First-principles data

[mBEEF] C15 Cr2Hf, neutral vacancy on the Cr sublattice (V_Cr), 24-atom cell: DOS near EF (about ±0.4 eV) = 0.970 states/eV per atom
[TASK] Au2Tm in I4/mmm: theoretical energy gap = 0.00 eV
[DD-RSH-CAM] O2Si in C2, Si-site Sb (Sb_Si) (site 4 of 4), 12.5% Sb (remark: doubtful): theoretical maximum bandgap in the neighbourhood of the Fermi energy = 5.525 eV [expt.: undoped O2Si (phase not stated): band gap = 9.0 eV (300 K)]
[HSEsol] BiK2Na in P6_3/mmc, neutral vacancy on the Na sublattice (V_Na), 32-atom cell: net spin magnetic moment per cell = 3 Bohr magnetons, largest local spin magnetic moment μ_spin = 0.270 Bohr magnetons
[HSE] Ca2AgIn5 in I4/mmm, neutral In interstitial, 32-atom cell: DOS near EF (about ±0.4 eV) = 0.360 states/eV per atom
[r²SCAN] ScZrIrAg in F-43m, (110) surface, 9.3 Å film: work function Φ = 3.88 eV
[SevenNet-0 (machine-learned potential)] LaNb2O6 in C2/m: formation enthalpy = -2.86 eV per atom
[HSE] Au5Ba (10-10) surface in P6/mmm, 12.0 Å film (remark: doubtful): DOS near EF (about ±0.2 eV) = 0.305 states/eV per atom
[GGA-PBEsol] BiIn in P4/nmm, In-site Zr (Zr_In), 1 in 16: DOS near EF (about ±0.4 eV) = 0.464 states/eV per atom
[r²SCAN+SOC] HfSiTa in P4/nmm: DOS near EF (about ±0.2 eV) = 0.376 states/eV per atom
[r²SCAN] Sr7Bi3O2 in I4/mmm: unit-cell parameter a = 5.033 Å, lattice parameter c = 28.77 Å
[r²SCAN] Sc3ZnAl2 in P4/mmm: V/N = 19.0 Å³ per atom
[HSE06+SOC] Al5O12Y3 garnet, Y-site Hf (Hf_Y), 1 in 12: theoretical maximum bandgap in the neighbourhood of the Fermi energy = 4.966 eV, theoretical energy gap between occupied and unoccupied states = 1.201 eV, net spin magnetic moment per cell = 0.993 Bohr magnetons, largest local spin magnetic moment μ_spin = 0.525 Bohr magnetons, largest single-atom μ_orb (magnitude) = 0.039 Bohr magnetons [expt.: undoped Al5O12Y3 (Ia-3d): band gap = 8.0 eV]
[HSE] rock-salt MgSe, Se-site Bi (Bi_Se), 1 in 27 (remark: doubtful: it includes the strain energy of another functional's geometry): substitutional energy = 4.10 eV
[r²SCAN] AlIrMo in Imma: formation enthalpy = -0.38 eV per atom
[r²SCAN] BiClF2 (001) surface in Cmcm, 3.6 Å film: EA = 4.85 eV
[HSE] Ba6CaMg (100) surface in I4/mmm, 12.7 Å film: work function Φ = 2.46 eV
[BEEF-vdW] O3PbZr in Imma, Pb-site Au (Au_Pb), 1 in 8 (remark: doubtful: the moment doesn't fit the electron count, so bands are partly filled on this k-mesh): net spin magnetic moment per cell = 0.787 Bohr magnetons, largest local spin magnetic moment μ_spin = 0.209 Bohr magnetons
[r²SCAN+rVV10] Ca3Ir2Si4 in C2/m: DOS near EF (about ±0.4 eV) = 0.388 states/eV per atom
[MACE-MPA-0 (machine-learned potential)] O8Sr2Zr3 in C2/m: formation enthalpy = -3.40 eV per atom
[GGA-PBEsol] AlCoGa4 in I4/mcm, neutral Al on the Co site (Al_Co), 24-atom cell: DOS near EF (about ±0.4 eV) = 0.291 states/eV per atom
[r²SCAN+SOC] PdSnY in P31m, neutral Pd on the Y site (Pd_Y), 27-atom cell, from the pure elements: formation energy = 2.74 eV
[r²SCAN+rVV10] MoTlOCl4 in C2, sheet, 1 layer: formation enthalpy = -1.37 eV per atom
[r²SCAN] GaNi2Sc3 in P4/mmm, Ni-site Mn (Mn_Ni), 1 in 8: unit-cell parameter a = 3.201 Å, lattice parameter c = 9.718 Å, average of the 8 shortest interatomic distances from the doping site = 2.731 Å, relative change in volume per atom = -0.173 %
[r²SCAN+SOC] Ag3Ba4Cu in Pmm2, neutral vacancy on the Ba sublattice (V_Ba) (next to 3 Ag and 4 Cu), 32-atom cell: DOS near EF (about ±0.4 eV) = 0.708 states/eV per atom
[r²SCAN] GaAlNAs in Pmn21, Zn substituting for Al, 1 in 8: DOS near EF (about ±0.4 eV) = 0.056 states/eV per atom
[HSE] Ag6Pd2Pt in C2/m, Ag-site Au (Au_Ag) (next to 8 Ag, 1 Pd and 3 Pt), 8.33% Au: DOS near EF (about ±0.4 eV) = 0.225 states/eV per atom
[SCAN+rVV10] In5PAs3Sb in C2, Ge substituting for As (site 2 of 3), 1 in 9 (remark: doubtful: it includes the strain energy of another functional's geometry): substitutional energy = 1.28 eV
[HSE] C2MnY in P6_3/mmc, neutral vacancy on the Mn sublattice (V_Mn), 32-atom cell: DOS near EF (about ±0.4 eV) = 0.208 states/eV per atom, spin polarization near EF = -28.05 %, net spin magnetic moment per cell = 22.72 Bohr magnetons, largest local spin magnetic moment μ_spin = 3.507 Bohr magnetons
[HSE] Br6Rb2Re in Fm-3m, neutral vacancy on the Re sublattice (V_Re), 36-atom cell (remark: not the ground state; doubtful): theoretical maximum bandgap in the neighbourhood of the Fermi energy = 0.945 eV, theoretical energy gap between occupied and unoccupied states = 0.945 eV
[GGA-PBEsol] CaGe2NiSi (100) surface in I4mm, 4.2 Å film: work function Φ = 4.21 eV
[GGA-PBEsol] AlFe6GaNi8 in Cmmm: avg. distance from Al to its 12 NNs = 2.502 Å